Simulation summary

Crystal, Space group, Method, Remark, Calculated band gap [eV], observed
Cr8HfMo7F48 (chromium hafnium molybdenum fluoride), R-3, r2SCAN+U, -, 0.00, -
aluminum tantalate (AlTaO4), P2/c, HSE06 hybrid DFT, -, 5.32, -
SrSmAlO4 (strontium samarium aluminum oxide), I4mm, HSE06 hybrid DFT, 4f levels left out, 4.93, -
CuGeAsSe, Pca21, r2SCANh, -, 0.69, -
ordered Mg0.25Cd0.25Zn0.5Se, I-4, an optimally tuned hybrid with spin-orbit coupling, -, 2.99, -
alpha-yttrium disilicate, -, G0W0 with spin-orbit coupling, -, 7.62, -
strontium germanate (SrGeO3), P21/c, HSE06 hybrid DFT, -, 5.12, "SrGeO3 (cubic perovskite, Pm-3m): band gap 2.7 eV"
Ba3La2Ti2Nb2O15, P-3m1, HSE06 hybrid DFT, -, 4.03, -
Y3Bi8InTa4O28, P2/m, r2SCANh, -, 3.37, -
Ba3Fe2O6 (barium iron oxide), R-3, r2SCAN+U, -, 3.14, -
SrLaTa2O3N3, Pc, HSE06 hybrid DFT, -, 2.05, -
LiZnGaSe3 (lithium zinc gallium selenide), Cm, G0W0 with spin-orbit coupling, -, 2.93, -
Ac2SnTe, I41/amd, HSE06 hybrid DFT, -, 0.00, -
ordered Mg0.5Hg0.25Cd0.25S, I-42m, HSE06 hybrid DFT, -, 2.59, -
RuW7Si16O48, C2, r2SCAN+U, -, 0.42, -
Sr-Mg-Sn compound SrMg6Sn2, P4/mmm, r2SCAN meta-GGA, -, 0.00, -
Bi2GeO5, Cmc21, DD-RSH-CAM with spin-orbit coupling, -, 4.40, "Bi2GeO5 (orthorhombic, Cmc21): optical gap 3.35 eV (powder, nanostructure, from absorption edge near 370 nm, nanosheet microflowers, UV-vis diffuse reflectance)"
Ga4SnSb2Te, P-42m, HSE06+D3, -, 0.39, -
LaGaSe2 (lanthanum gallium selenide), R-3m, r2SCAN+rVV10, -, 1.20, -
CuGa5Se8, P-42m, an optimally tuned hybrid with spin-orbit coupling, -, 1.85, -
Na2VO3 (sodium vanadium oxide), C2/m, HSE06 hybrid DFT, -, 2.99, -
ZnBeGe2N4, I-4, DD-RSH-CAM with spin-orbit coupling, -, 4.40, -
yttrium(III) telluride (Y2Te3), Fddd, HSE06 hybrid DFT, -, 1.19, -
ferroelectric orthorhombic hafnium oxide, -, DD-RSH-CAM with spin-orbit coupling, -, 7.09, HfO2 (phase not stated): band gap 5.5 eV (bulk)
ordered InTe0.5Se0.5, R3m, HSE06 hybrid DFT, -, 0.98, -
ScTeSe, P-1, r2SCAN+rVV10, -, 0.27, -
Ba3Sr4O7 (barium strontium oxide), R-3m, HSE06 hybrid DFT, -, 4.03, -
Ti7VO16 (titanium vanadium oxide), Immm, r2SCANh, -, 2.13, "Ti0.875V0.125O2 (alloy, I41/amd): band gap 2.59 eV (295 K, diffuse reflectance)"
Rb2HgSiSe4, I-42m, HSE06 hybrid DFT, -, 2.78, -
In5SnSb3Te, C2221, HSE06 hybrid DFT, -, 0.34, -
Ga7Sn8RuF40 (gallium tin ruthenium fluoride), P-1, HSE06 hybrid DFT, -, 2.80, -
MgInAlO4 (magnesium indium aluminum oxide), Cmcm, HSE06 hybrid DFT, -, 3.76, -